Simulation summary

Compound; Space group; Case; Functional; Remark; Result; measured
NaInSe2; R-3m; -; HSE06 hybrid DFT; -; "calculated minimum direct band gap 2.12 eV; calculated Eg (with SOC) 1.78 eV"; -
FeSn2(CN)6; P-3; -; r2SCAN+rVV10, without spin-orbit coupling, over all directions; -; electron band mass 2.19 mₑ; -
GaTi6N3; P21/m; -; r2SCAN meta-GGA; -; cell volume per atom 13 A^3/atom; -
Sr2Cu5Al5; Cmmm; -; r2SCAN meta-GGA; -; bulk modulus B0 84 GPa; -
Ti5Rh6Al; Immm; (100) surface; r2SCAN meta-GGA; -; workfunction 4.3 eV; -
YRh5; P6/mmm; -; r2SCAN meta-GGA; -; "shear modulus of elasticity 81 GPa; elastic modulus (E) 214 GPa"; -
BaIn2Te4; Cccm; -; HSE06+D3; -; "calculated minimum direct band gap 1.84 eV; calculated Eg (with SOC) 1.31 eV; mass density 5.89 g/cm³; E_compound − E_competing phases -52 meV atom⁻¹"; -
NaFeTi3O8; Cm; -; r2SCAN+U; -; "mass density 4.00 g/cm³; E_compound − E_competing phases 1 meV atom⁻¹"; NaFeTi3O8 (freudenbergite, C2/m): density 3.97 g/cm³ (calculated from X-ray cell)
BaNpO4; Pbcm; -; HSE06 hybrid DFT; -; calculated energy band gap 3.8 eV; -
Fe2Co3Ga; P-3m1; -; r2SCAN meta-GGA; -; "shear modulus of elasticity 112 GPa; elastic modulus (E) 285 GPa"; -
LiZr3Te6; P-31m; -; optB86b-vdW; -; cell volume per atom 28 A^3/atom; -
Dy2MoO6; C2/c; (110) surface; r2SCAN meta-GGA; -; E_surf 0.9 J/m2; -
V8GaC4; C2/m; dilute Mo solute; r2SCAN meta-GGA; -; "Mo solution energy E_sol 0.16 eV; Mo solution enthalpy at saturation 0.20 eV; ΔV per Mo atom 0.1 Å^3"; -
Bi2CoO3(SO4); Pbcm; -; r2SCAN+U+rVV10; -; E_f -1.5 eV atom⁻¹; -
K11In6Bi9; P-1; -; r2SCAN+rVV10; -; cell volume per atom 36 A^3/atom; volume 36.54 Å³/atom (diffraction)
MgCd3O4; P-43m; H interstitial (H(i)); the study of a defect in HSE06 (with r2SCAN's lattice and size correction); -; HSE06 defect formation energy of interstitial hydrogen in the +1 charge state (Fermi level at the VBM, H2 gas reservoir) -1.50 eV; -
Zn4V2O9; P21; neutral vanadium monovacancy (v(V)), V-rich; r2SCAN+U; -; ΔEf 10.8 eV; -
(101)-oriented Ta2Ir3B5 surface; Imm2; -; r2SCAN meta-GGA; -; E_surf 2.5 J/m2; -
(031)-oriented Sr8Cu3In4N5 surface; Immm; -; r2SCAN meta-GGA; -; E_surf 0.8 J/m2; -
SmZnPO; R-3m; -; r2SCAN meta-GGA; -; "mass density 6.34 g/cm³; E_compound − E_competing phases -79 meV atom⁻¹"; -
LiInS2 (lithium indium disulfide); P3m1; -; r2SCAN meta-GGA; -; E_f -1.1 eV atom⁻¹; -
Sr8BeMn3Ge8O4S24; I-4; -; r2SCAN meta-GGA; -; E_f -1.5 eV atom⁻¹; -
Ti4CuN2; R-3m; -; r2SCAN meta-GGA; -; E_f -1.2 eV atom⁻¹; -
Mg5TeSe4; I-4m2; -; r2SCAN meta-GGA; -; calculated energy band gap 2.5 eV; -
PbDyCuSe3; Pnma; -; HSE06 hybrid DFT; 4f levels left out; calculated energy band gap 2.1 eV; -
Sc5Ge2Se2; Cmce; -; r2SCAN+rVV10; -; total magnetic moment per atom 0.3 Bohr magnetons per atom; -
tetragonal strontium hafnium oxide; -; -; HSE06 hybrid DFT; -; "calculated minimum direct band gap 5.81 eV; calculated Eg (with SOC) 5.65 eV"; "SrHfO3 (Pnma): band gap 6.1 eV (film, spectroscopic ellipsometry); SrHfO3 (cubic perovskite, Pm-3m): band gap 6.1 eV"
CaO2 (calcium dioxide); Pa-3; (511) surface; r2SCAN meta-GGA; may be polar; E_surf 0.9 J/m2; -
RaPtSi3; I4mm; -; r2SCAN meta-GGA; -; "shear modulus of elasticity 46 GPa; elastic modulus (E) 114 GPa"; -
Ti15OsS32; C2/m; -; r2SCANh; the magnetic order is undecided; "maximum local magnetic moment 1.04 Bohr magnetons; magnetization 0.02 T"; -
CsGd2Ag3Te5; Cmcm; -; r2SCAN meta-GGA; -; "mass density 6.64 g/cm³; E_compound − E_competing phases -23 meV atom⁻¹; E_coh per atom 3.66 eV atom⁻¹"; -
Mn5Al; P2/m; -; r2SCAN meta-GGA; -; E_f -0.1 eV atom⁻¹; -